Simulation summary

| Formula | Space group | Case | experiment | Functional | Remark | Volume [Å^3/atom] |
|---|---|---|---|---|---|---|
| MnMoGe2 | No. 4 | (001) biaxial strain, ε = +2% | - | DFT (PBE) | - | 15.3 |
| hexagonal MnNiGe | - | - | - | MACE-MPA-0 (machine-learned potential) | - | 13.0 |
| Lu4PtCd | F-43m | - | - | DFT (PBEsol) | - | 23.8 |
| tetragonal Pt2Si | - | - | volume = 15.49 Å³/atom (diffraction) | DFT (PBE) | - | 15.9 |
| AsF5 | No. 87 | (001) biaxial strain, ε = +1.6% | unstrained AsF5 (P63/mmc): volume = 15.42 Å³/atom (diffraction) | PBE+D3 | doubtful: it relaxed to a cell whose proportions differ from the given one's by over 8% | 12.7 |
| Nd2HgSiO6 | No. 123 | - | - | MACE-MPA-0 (machine-learned potential) | - | 13.1 |
| YLuSc8Ga2N12 | No. 12 | - | - | PET-OMat-S (machine-learned potential) | - | 11.8 |
| CaAl2Si2-type BaCd2As2 | - | - | - | MACE-MPA-0 (machine-learned potential) | - | 28.3 |